HSE06@PBE run on InGaN2 (P3m1), ε = +2.4% along [0001], all other strain components zero finished: computed smallest direct gap = 1.135 eV [observed: In0.5Ga0.5N (alloy, wurtzite, P63mc): band gap 1.75 eV (film, 295 K, optical absorption)]
DFT-PBE run on Cd2Mn2SeTe3 (P3m1) finished: lattice constant a = 4.156 Å, lattice constant c = 13.67 Å, density = 6.465 g/cm³, mean distance to the nearest neighbour = 2.892 Å, shortest distance from Mn to its first shell of neighbours = 2.783 Å, longest distance from Mn to its first shell of neighbours = 3.515 Å